Simulation summary

r2SCAN meta-GGA predicts that Ag₂F₁₄Hf₂Zn (C2/m, #12) (remark: doubtful) has a hole mass (harmonic mean over directions) of 1.980 m_e. r2SCAN meta-GGA predicts that dibarium ferrite (P4/mmm, #123) (ferromagnetic alignment) has a largest spin moment on one atom of 3.639 μB. As measured, BaFeO2.5 (monoclinic vacancy-ordered perovskite, P21/c) has an ordered moment of 4.2 μB (for Fe, 300 K, neutron powder diffraction). DFT (PBEsol) gives CdLi₄P₂ (R3̄m, #166) an electron effective mass of 0.45 m_e. r2SCAN+rVV10 gives Re3S5Se (P3m1) a density of states within about 0.2 eV of the Fermi level of 0.887 states/eV per atom.